DFT results

With r2SCAN+U, we obtain for FeCrTi2Si2O10 (space group C2) a largest atom-resolved magnetic moment of 3.52 μB, a saturation magnetization of 0.00 T and a min(E_non-FM) − EFM of -81 meV per magnetic atom.

Calculations on Ti2Fe3Al (space group R-3m) with PBEsol yield a largest atom-resolved magnetic moment of 1.47 μB, a saturation magnetization of 0.49 T, an abs((N_↑ − N_↓)/(N_↑ + N_↓)) at EF of 34 % and a min(E_non-FM) − EFM of 8 meV per magnetic atom.

Calculations on Ti2SiS5 (space group R-3m) with r2SCAN+rVV10 yield a largest atom-resolved magnetic moment of 0.39 μB, a saturation magnetization of 0.00 T, an abs((N_↑ − N_↓)/(N_↑ + N_↓)) at EF of 0.00 % and a min(E_non-FM) − EFM of -4 meV per magnetic atom.

Calculations on Mg4W2O9 (space group C2/c) with r2SCAN+U (remark: the magnetic order is undecided) yield a largest atom-resolved magnetic moment of 0.39 μB, a saturation magnetization of 0.15 T and a min(E_non-FM) − EFM of 0.0 meV per magnetic atom.

With r²SCAN, we obtain for GdO (space group P2_1/m) a largest atom-resolved magnetic moment of 6.90 μB, a saturation magnetization of 0.00 T, an abs((N_↑ − N_↓)/(N_↑ + N_↓)) at EF of 0.00 % and a min(E_non-FM) − EFM of -23 meV per magnetic atom.

With r²SCAN, we obtain for TiNbNi2 (space group Pm) a largest atom-resolved magnetic moment of 0.57 μB, an abs((N_↑ − N_↓)/(N_↑ + N_↓)) at EF of 1 % and a min(E_non-FM) − EFM of -7 meV per magnetic atom.

With r2SCAN+rVV10, we obtain for RuV2O7 (space group Cmmm) a largest atom-resolved magnetic moment of 0.43 μB, a saturation magnetization of 0.00 T and a min(E_non-FM) − EFM of -37.8 meV per magnetic atom.

Calculations on CoThCl6 (space group C2/c) with r2SCAN+U (remark: the magnetic order is undecided) yield a largest atom-resolved magnetic moment of 2.68 μB, a saturation magnetization of 0.17 T and a min(E_non-FM) − EFM of 0.0 meV per magnetic atom.

Calculations on Y3MgSn2 (space group P-62m) with r²SCAN yield a largest atom-resolved magnetic moment of 0.46 μB, a saturation magnetization of 0.21 T, an abs((N_↑ − N_↓)/(N_↑ + N_↓)) at EF of 65 % and a min(E_non-FM) − EFM of 17 meV per magnetic atom.

Calculations on Ni2Pt7 (space group P-31m) with r²SCAN yield a largest atom-resolved magnetic moment of 1.25 μB, a saturation magnetization of 0.00 T, an abs((N_↑ − N_↓)/(N_↑ + N_↓)) at EF of 0.00 % and a min(E_non-FM) − EFM of -21 meV per magnetic atom.

Calculations on IrTa2O7 (space group P1) with r2SCAN+rVV10 yield a largest atom-resolved magnetic moment of 0.41 μB, a saturation magnetization of 0.00 T and a min(E_non-FM) − EFM of -23 meV per magnetic atom.

With PBEsol, we obtain for Mn5Ga2 (space group I4/mmm) a largest atom-resolved magnetic moment of 1.96 μB, a saturation magnetization of 0.00 T and an abs((N_↑ − N_↓)/(N_↑ + N_↓)) at EF of 0.00 %. Experimentally, Mn2.5Ga (alloy, D0_22, I4/mmm) has a saturation magnetisation of 0.314 T (film, 300 K, on Cr (001)).

Calculations on Mn3Sn (space group Pmmn) with r2SCAN+rVV10 yield a largest atom-resolved magnetic moment of 3.96 μB, a saturation magnetization of 0.56 T, an abs((N_↑ − N_↓)/(N_↑ + N_↓)) at EF of 66 % and a min(E_non-FM) − EFM of -36.2 meV per magnetic atom. Measurements on Mn3Sn (phase not stated) find an ordered moment of 3 μB (for Mn, approximate, non-collinear 120 degree order).

With r2SCAN+U, we obtain for NiPdF4 (space group P2_1/c) a largest atom-resolved magnetic moment of 1.75 μB, a saturation magnetization of 0.00 T and a min(E_non-FM) − EFM of -54 meV per magnetic atom.

With r²SCAN, we obtain for Gd2Zn2O5 (space group C2/m) (remark: the magnetic order is undecided) a largest atom-resolved magnetic moment of 6.86 μB, a saturation magnetization of 0.00 T and a min(E_non-FM) − EFM of -4 meV per magnetic atom.

With r²SCAN, we obtain for Ag2Ir2O5 (space group C2/m) (remark: the magnetic order is undecided) a largest atom-resolved magnetic moment of 0.11 μB, a saturation magnetization of 0.01 T, an abs((N_↑ − N_↓)/(N_↑ + N_↓)) at EF of 19 % and a min(E_non-FM) − EFM of 1 meV per magnetic atom.

Calculations on U7N12 (space group R-3) with r²SCAN yield a largest atom-resolved magnetic moment of 0.88 μB, a saturation magnetization of 0.26 T and a min(E_non-FM) − EFM of 1.7 meV per magnetic atom.

With r²SCAN, we obtain for Mn3MoN4 (space group P6_3/mmc) a largest atom-resolved magnetic moment of 3.72 μB and a min(E_non-FM) − EFM of -159 meV per magnetic atom.

With HSE06, we obtain for MnBAs2O8 (space group C2) (remark: the magnetic order is undecided) a largest atom-resolved magnetic moment of 3.20 μB, a saturation magnetization of 0.00 T and a min(E_non-FM) − EFM of -1 meV per magnetic atom.

Calculations on Ca3MgFe4Sn12 (space group P4_2/mmc) with r²SCAN yield a largest atom-resolved magnetic moment of 2.40 μB, a saturation magnetization of 0.00 T, an abs((N_↑ − N_↓)/(N_↑ + N_↓)) at EF of 0.00 % and a min(E_non-FM) − EFM of -15 meV per magnetic atom.

With r2SCAN+rVV10, we obtain for RhOSe (space group Iba2) a largest atom-resolved magnetic moment of 0.25 μB, a saturation magnetization of 0.00 T, an abs((N_↑ − N_↓)/(N_↑ + N_↓)) at EF of 0.00 % and a min(E_non-FM) − EFM of -13 meV per magnetic atom.

With r²SCAN, we obtain for MnRuCu3As (space group Cmcm) a largest atom-resolved magnetic moment of 3.99 μB, a saturation magnetization of 0.00 T, an abs((N_↑ − N_↓)/(N_↑ + N_↓)) at EF of 0.00 % and a min(E_non-FM) − EFM of -41 meV per magnetic atom.

Calculations on TaNb7Mn16Sn8 (space group I4mm) with r²SCAN yield a largest atom-resolved magnetic moment of 3.56 μB, a saturation magnetization of 0.95 T, an abs((N_↑ − N_↓)/(N_↑ + N_↓)) at EF of 6 % and a min(E_non-FM) − EFM of 117 meV per magnetic atom.

Calculations on Y2NbO5 (space group P212121) with r²SCAN (remark: the magnetic order is undecided) yield a largest atom-resolved magnetic moment of 0.39 μB, a saturation magnetization of 0.11 T and a min(E_non-FM) − EFM of 0.0 meV per magnetic atom.

With r²SCAN, we obtain for Mn3BSb (space group Pm-3m) a largest atom-resolved magnetic moment of 3.27 μB, a saturation magnetization of 1.67 T, an abs((N_↑ − N_↓)/(N_↑ + N_↓)) at EF of 65 % and a min(E_non-FM) − EFM of 59 meV per magnetic atom.

Calculations on MnSnS2 (space group Pnma) with r2SCAN+rVV10 yield a largest atom-resolved magnetic moment of 4.09 μB, a saturation magnetization of 0.00 T and a min(E_non-FM) − EFM of -105 meV per magnetic atom.

With r2SCAN+rVV10, we obtain for Ca5CAs2 (space group P2_1/c) a largest atom-resolved magnetic moment of 0.09 μB, a saturation magnetization of 0.00 T and a min(E_non-FM) − EFM of -4 meV per magnetic atom.

Calculations on Pt2SnVSe6 (space group Pm) with r2SCAN+rVV10 (remark: the magnetic order is undecided) yield a largest atom-resolved magnetic moment of 1.75 μB, a saturation magnetization of 0.00 T, an abs((N_↑ − N_↓)/(N_↑ + N_↓)) at EF of 0.00 % and a min(E_non-FM) − EFM of -1 meV per magnetic atom.

With r2SCAN+U+rVV10, we obtain for CuSeO4 (space group Pnma) a largest atom-resolved magnetic moment of 0.75 μB, a saturation magnetization of 0.00 T and a min(E_non-FM) − EFM of -7 meV per magnetic atom. In experiments on it, the ordered moment is 0.9 μB (for Cu, give or take 0.1, at 7.2 K, by neutron diffraction, on a powder).

Calculations on Ni2Pd4CuAg (space group P4/mmm) with r²SCAN yield a largest atom-resolved magnetic moment of 1.12 μB, a saturation magnetization of 0.31 T, an abs((N_↑ − N_↓)/(N_↑ + N_↓)) at EF of 53 % and a min(E_non-FM) − EFM of 4 meV per magnetic atom.

With r²SCAN, we obtain for Mg2MnH6 (space group Fm-3m) a largest atom-resolved magnetic moment of 0.76 μB, a saturation magnetization of 0.17 T, an abs((N_↑ − N_↓)/(N_↑ + N_↓)) at EF of 100 % and a min(E_non-FM) − EFM of 15 meV per magnetic atom.

Calculations on Al2Mo4O9 (space group P-3) with r2SCAN+U yield a largest atom-resolved magnetic moment of 1.70 μB, a saturation magnetization of 0.00 T and a min(E_non-FM) − EFM of -370 meV per magnetic atom.